CuNiSbS3 (space group P212121), +0.5% biaxial strain in the (001) plane by r2SCAN → lattice constant a 4.924 Å, lattice constant b 7.474 Å, lattice constant c 12.28 Å, density 5.001 g/cm³, mean distance to the nearest neighbour 2.278 Å, shortest distance from Cu to its first shell of neighbours 2.268 Å; vs experiment: CuNiSbS3 (P212121): a = 4.9, b = 7.422, c = 12.508 Å (X-ray diffraction, on the paper's own axes); unstrained CuNiSbS3 (lapieite, P212121): density 4.97 g/cm³
I<sub>2</sub>O (space group I4<sub>1</sub>/amd), 0.5 GPa by r²SCAN+D3(BJ) → lattice constant a 8.417 Å, density 5.592 g/cm³
Al<sub>2</sub>GaIn<sub>3</sub>Sb<sub>6</sub> (space group C222) by r2SCAN → lattice constant a 6.351 Å, lattice constant b 19.05 Å, lattice constant c 6.376 Å, density 5.161 g/cm³, mean distance to the nearest neighbour 2.722 Å
C<sub>6</sub>Mo<sub>2</sub>Si<sub>3</sub>V (space group P3m1), [1-100] axis strained uniaxially by +3% by r2SCAN → lattice constant a 3.190 Å, lattice constant c 15.87 Å, density 4.832 g/cm³, mean distance to the nearest neighbour 1.923 Å, shortest distance from Si to its first shell of neighbours 1.894 Å, longest distance from Si to its first shell of neighbours 1.941 Å
ordered Hg<sub>0.2</sub>Zn<sub>0.8</sub>S<sub>0.4</sub>Te<sub>0.6</sub> (space group Cm) by HSE06 → lattice constant a 13.89 Å, lattice constant b 4.215 Å, lattice constant c 10.26 Å, density 5.758 g/cm³, mean distance to the nearest neighbour 2.460 Å, β of the conventional cell 119.2 °
SrTeO3 (space group P21/c) by r2SCAN → lattice constant a 6.794 Å, lattice constant b 7.241 Å, lattice constant c 8.707 Å, density 5.090 g/cm³, mean distance to the nearest neighbour 2.001 Å, β of the conventional cell 126.7 °; vs experiment: a = 6.776, b = 7.219, c = 8.677 Å (293 K, powder X-ray diffraction, on the paper's own axes); SrTeO3 (phase not stated): density 4.82 g/cm³
BaNb<sub>2</sub>O<sub>6</sub> (barium metaniobate) (space group Pmma), (010) biaxial strain, ε = +1.6% by r2SCAN → lattice constant a 10.67 Å, lattice constant b 3.909 Å, lattice constant c 6.258 Å, density 5.330 g/cm³, mean distance to the nearest neighbour 2.067 Å, shortest distance from Ba to its first shell of neighbours 2.821 Å; vs experiment: unstrained BaNb2O6 (phase not stated): density 5.44 g/cm³
Hg<sub>2</sub>Mg<sub>5</sub>S<sub>4</sub>Se<sub>3</sub> (space group R3m) by HSE06 → lattice constant a 4.147 Å, lattice constant c 70.82 Å, density 4.194 g/cm³, mean distance to the nearest neighbour 2.513 Å, shortest distance from S to its first shell of neighbours 2.445 Å, longest distance from S to its first shell of neighbours 2.570 Å
As<sub>3</sub>Ba<sub>2</sub>Cu<sub>3</sub>Sr (space group R32), [11-20] axis strained uniaxially by +0.5% by r2SCAN → lattice constant a 7.415 Å, lattice constant c 27.41 Å, density 5.920 g/cm³, mean distance to the nearest neighbour 2.749 Å, shortest distance from As to its first shell of neighbours 2.443 Å, longest distance from As to its first shell of neighbours 2.498 Å
PtS (platinous sulfide) (space group P4<sub>2</sub>/mmc) by r2SCAN → lattice constant a 3.496 Å, lattice constant c 6.111 Å, density 10.10 g/cm³, mean distance to the nearest neighbour 2.322 Å, shortest distance from S to its first shell of neighbours 2.322 Å, longest distance from S to its first shell of neighbours 2.322 Å; vs experiment: a = 3.47, c = 6.11 Å (cooperite, 298 K, X-ray diffraction), density 10.25 g/cm³ (tetragonal, 298 K)
LaO<sub>12</sub>Sc<sub>2</sub>Y<sub>5</sub> (space group P1), 3 GPa by r2SCAN → lattice constant a 6.563 Å, lattice constant b 6.563 Å, lattice constant c 6.626 Å, density 5.046 g/cm³, mean distance to the nearest neighbour 2.151 Å, shortest distance from Y to its first shell of neighbours 2.202 Å
MoSe<sub>4</sub>Sn (space group Cm) by r²SCAN+rVV10 → lattice constant a 12.31 Å, lattice constant b 3.519 Å, lattice constant c 6.573 Å, density 6.283 g/cm³, mean distance to the nearest neighbour 2.574 Å, β of the conventional cell 100.0 °